Computed values

## La₃In₂ (space group Immm, no. 71)
HSE06 results
volume per atom: 32.4 Å³ per atom

## Hf₂Mn₃Fe (space group R-3m, no. 166), uniaxially strained by +1% along [0001]
r2SCAN results
remark: doubtful
volume per atom: 14.4 Å³ per atom

## MgNb₂Ni₃ (space group P4/mmm, no. 123)
PBEsol results
volume per atom: 13.7 Å³ per atom

## Fe3Rh (space group Pm-3m)
PBEsol results
remark: not the ground state
volume per atom: 11.1 Å³ per atom

## L12 ZrRh₃
vdW-DF3-opt2 results
volume per atom: 15.2 Å³ per atom
experiment: volume 14.68 Å³/atom (diffraction)

## Cd₂AlBiO₆ (space group R3, no. 146)
SevenNet-l3i5 (machine-learned potential) results
volume per atom: 12.3 Å³ per atom

## GaB₂P₃ (space group P3m1, no. 156), -0.8% (0001) biaxial strain
r2SCAN results
volume per atom: 14.1 Å³ per atom

## LiGeP (space group R3m)
r2SCAN+rVV10 results
volume per atom: 18.5 Å³ per atom

## Rb₂Cd₂F₄BrCl (space group I4mm, no. 107)
r2SCAN results
volume per atom: 23.6 Å³ per atom

## B₃N₂P (space group I-4m2, no. 119), pressurized to 6 GPa
r2SCAN results
volume per atom: 7.5 Å³ per atom

## AlSiP (space group P3m1, no. 156), uniaxially strained by -4.5% along [0001]
LDA results
volume per atom: 19.4 Å³ per atom

## Ti₄NiZn (space group P4/mmm, no. 123)
r2SCAN results
volume per atom: 15.3 Å³ per atom

## GaAlInBP4 (space group Pm)
r2SCAN results
volume per atom: 19.3 Å³ per atom

## Al₃P₂Sb (space group P3m1, no. 156), uniaxially strained by -1.6% along [11-20]
TPSS results
volume per atom: 23.3 Å³ per atom

## SiO₂ (silicon dioxide) (space group P2₁/c, no. 14)
PBEsol results
volume per atom: 14.8 Å³ per atom
experiment: SiO2 (P3121): volume 12.58 Å³/atom (diffraction)

## Cs2TeBr4I2 (space group I4/mmm)
r2SCAN results
volume per atom: 41.0 Å³ per atom